Within r²SCAN, CsBrF2 (space group R-3m) ((0001) biaxial strain, ε = -1.5%) (remark: without LO-TO splitting) is found to have a highest optical phonon frequency at Γ of 447 cm^-1.
Within GGA-PBEsol, BeZnS2 (space group P-4m2) is found to have a m_h* (harmonic average over directions) of 0.433 m_0, an arithmetic mean of the Voigt and Reuss shear moduli of 46.60 GPa, a VRH-averaged elastic modulus E of 118.9 GPa, a single-crystal elastic constant C11 of 157.6 GPa and a single-crystal elastic constant C12 of 36.38 GPa.
Within HSE12, Pd2CuSn4 (space group R-3m) (+1.6% biaxial strain in the (10-10) plane, other dimensions held) is found to have a near-Fermi-level density of states (DOS, window half-width ≈ 0.2 eV) of 0.280 states/eV per atom, a total energy per atom referenced to zero strain of 6.370 meV/atom and an average in-plane stress (tensile positive) of 2.936 GPa.
La3Zn3Si2Ge (space group R32) was studied in r²SCAN, where its cell volume per atom equals 22.8 Å^3/atom.
Within r²SCAN, rhombohedral KNbO3 (space group R3m) (remark: without LO-TO splitting) is found to have a highest optical phonon frequency at Γ of 591 cm^-1. Experimentally, it has a highest zone-centre phonon of 600 cm⁻¹ (A1(TO) frequency).
Mo4S3SeTe4 (space group P3m1) (+1.6% biaxial strain in the (0001) plane) was studied in rVV10 (remark: without LO-TO splitting), where its highest optical phonon frequency at Γ equals 390 cm^-1.
Within HSE, NaRb2TlCl6 (space group R-3) (remark: doubtful) is found to have a m_h* (harmonic average over directions) of 1.895 m_0.
Within HSE, Ga3Al4Sb7 (space group I-4m2) is found to have a cell volume per atom of 29.2 Å^3/atom.
Mo3Mn (space group Cmmm) was studied in GGA-PBEsol, where its isotropic Poisson ratio (VRH) equals 0.311, its longitudinal sound velocity v_l (polycrystalline) equals 6.431 km/s, its polycrystalline transverse sound velocity equals 3.371 km/s and its θ_D from elastic constants equals 462.4 K.
D019 Fe3Sn (space group P63/mmc) (uniaxially strained by -0.5% along [1-100]) was studied in HSE, where its near-Fermi-level density of states (DOS, window half-width ≈ 0.2 eV) equals 0.322 states/eV per atom, its spin polarization near the Fermi level equals -25.15 %, its maximum atom-resolved spin moment equals 3.068 Bohr magnetons, its total energy per atom referenced to zero strain equals -0.021 meV/atom and its applied uniaxial stress (σ > 0 for tension) equals 0.264 GPa. Experimentally, unstrained Fe3Sn (D0_19, P63/mmc) has an ordered moment of 2.27 μB (for Fe, 77 K).
Hg2SnGeAs4 (space group I-42m) was studied in SevenNet-0 (machine-learned potential), where its wavenumber of the lowest-lying optical phonon at the Brillouin zone centre (negative if imaginary) equals 23.92 cm^-1.
Cu2GaBS4 (space group I-4) was studied in GGA-PBEsol, where its bulk modulus K equals 105 GPa.
SrTiSi2O7 (space group Cmcm) (+1.5% uniaxial strain along [001], other dimensions held) was studied in rigid-ion Morse (force field), where its total energy per atom referenced to zero strain equals 2.710 meV/atom and its applied uniaxial stress (σ > 0 for tension) equals 4.641 GPa.
Within HSE12, Zr2SSe2Te (space group Pm) is found to have a calculated energy gap of 0.50 eV.
Within r²SCAN, MgCdSi2P4 (space group I-4) is found to have a m_h* (harmonic average over directions) of 0.367 m_0, an ω_max(Γ) of the simulation cell of 479.4 cm^-1 and a ΔH_mix relative to CdSiP2 (I-42d) and MgSiP2 (I-42d) of -2.075 meV/atom.
InGa3P3Sb (space group Pm) (sheared by +4.5% between the [010] and [100] axes) was studied in GGA-PBEsol, where its total energy per atom referenced to zero strain equals 5.433 meV/atom and its τ equals 1.670 GPa.